With r2SCAN, we obtain for cubic ClNa3O (Pm-3m, cubic) (ε_biax = +1.5% in the (001) plane) an E(ε) − E(0) of 2.125 meV/atom and a mean in-plane normal stress in the tension-positive convention of 1.196 GPa.
Calculations on YScAl2N4 (R-3m) with PBEsol yield an average electron effective mass of 0.33 m_e.
Experimentally, OZn (zinc blende, F-43m) at ambient pressure has a band gap of 3.27 eV. With PBEsol, we obtain for zinc-blende OZn (at 5 gigapascals) a theoretical band gap of 0.7 eV.
Calculations on TiSiC2 (P-4m2) (-1% biaxial strain in the (110) plane) with PBE yield an average electron effective mass of 0.51 m_e.
Experiment gives HgTe (F-43m) a longitudinal speed of sound of 2.76 km/s (298 K) and a Debye temperature of 143 K (cubic). With PET-OMAD-S (machine-learned potential), we obtain for coloradoite (HgTe) a longitudinal wave speed cL in a polycrystal of 2.497 km s⁻¹, a transverse wave speed cT in a polycrystalline solid of 1.052 km s⁻¹ and a Debye temperature (elastic) of 108.6 K.
In the lab, AuBr (tetragonal) shows a density of 8.2 g/cm³ (298 K). Calculations on orthorhombic AuBr (Cmcm, orthorhombic) with PBEsol yield a mass density of 10.51 g/cc, a nearest-neighbor distance averaged over all atoms of 2.790 Å, a cell length a of 4.055 Å, a b-axis length of 11.72 Å, a lattice parameter c of 3.684 Å and an average of the 9 shortest interatomic distances from the Au site of 2.963 Å.
With PBEsol, we obtain for cubic AlZr3 (Pm-3m, cubic) a longitudinal wave speed cL in a polycrystal of 5.458 km s⁻¹, a transverse wave speed cT in a polycrystalline solid of 3.065 km s⁻¹ and a Debye temperature (elastic) of 372.2 K.
With r2SCAN, we obtain for TiPt2Al (P4mm) a bulk modulus B of 174 GPa.
With LDA, we obtain for trigonal CSi3 (P3m1, trigonal) a volume of 14 Å^3/atom.
Experimentally, unstrained BaO2 (I4/mmm) has a volume of 16.52 Å³/atom (diffraction). Calculations on tetragonal BaO2 (I4/mmm) (-2.4% biaxial strain in the (001) plane) with PBEsol yield a volume of 15 Å^3/atom.
With PBEsol, we obtain for WNb (Pm-3m) a Poisson's ratio (Hill) of 0.343, a longitudinal wave speed cL in a polycrystal of 5.146 km s⁻¹, a transverse wave speed cT in a polycrystalline solid of 2.515 km s⁻¹ and a Debye temperature (elastic) of 330.7 K.
With MACE-MPA-0 (machine-learned potential), we obtain for TaWMoRu (F-43m) an isotropic shear modulus μ (Hill approximation) of 94.54 GPa, an E_Hill of 256.1 GPa, a second-order elastic constant C11 of 416.8 GPa, a second-order elastic constant C12 of 232.2 GPa, a second-order elastic constant C44 of 96.04 GPa and a Poisson's ratio (Hill) of 0.355.
With PBEsol, we obtain for hexagonal Hg2Y (P6/mmm, hexagonal) a bulk modulus B of 77 GPa.
Calculations on rhombohedral CdS2Zn (R3m, rhombohedral) with PBEsol yield a volume of 22 Å^3/atom.
In the lab, INa (Fm-3m) shows a volume of 33.90 Å³/atom (diffraction). With PBEsol, we obtain for NaCl-type INa a volume of 33 Å^3/atom.
Measurements on CNb (Fm-3m) at ambient pressure find a zone-centre TO phonon of 17 THz, or 567 cm⁻¹ (zone-centre optical mode, TO and LO not distinguished). With LDA, we obtain for rock-salt CNb (Fm-3m, cubic) (at 6 gigapascals) (remark: without LO-TO splitting) a highest Γ-point phonon frequency of 571 1/cm.
Calculations on fcc Cu (ε_biax = +2.25% in the (001) plane) with PBEsol yield a bulk resistivity × MFP, basal plane of 6.534 10⁻¹⁶ Ω m², a bulk resistivity × MFP, c direction of 6.669 10⁻¹⁶ Ω m², an E(ε) − E(0) of 3.307 meV/atom and a mean in-plane normal stress in the tension-positive convention of 2.124 GPa.
As measured, GaP0.5As0.5 (alloy, F-43m) has a smallest direct gap of 2.04 eV (polycrystal, 1e+17 carriers per cm³, 300 K, electroreflectance). Calculations on CuAu-ordered Ga2PAs (P-4m2) (+2.25% biaxial strain in the (001) plane) with GW (G₀W₀@PBE) yield a theoretical Eg (direct) of 1.488 eV.
Calculations on rhombohedral CTiV (R3m, rhombohedral) with r2SCAN yield a mass density of 5.118 g/cc, a nearest-neighbor distance averaged over all atoms of 2.041 Å, a cell length a of 3.000 Å, a lattice parameter c of 13.84 Å and an average of the 3 shortest interatomic distances from the V site of 2.005 Å.
With r2SCAN, we obtain for AlB2P3 (I-4m2) a volume of 14 Å^3/atom.
With PBEsol, we obtain for BaSrPd4As4 (Cmmm) a volume of 20 Å^3/atom.
As measured, SiC (F-43m) has a = 4.359 Å (β (fcc)) and a density of 3.16 g/cm³ (β). Calculations on 3C-SiC (F-43m) with r2SCAN yield a cell length a of 4.355 Å, a mass density of 3.224 g/cc, a nearest-neighbor distance averaged over all atoms of 1.886 Å and a minimum pair distance r_min around Si sites of 1.886 Å.
Experimentally, CsCl (Pm-3m) has a band gap of 8.3 eV. Calculations on rock-salt CsCl (Fm-3m) with HSE06 yield a theoretical band gap of 6.2 eV.
Calculations on B2 WMo (Pm-3m) with PBEsol yield a volume of 16 Å^3/atom.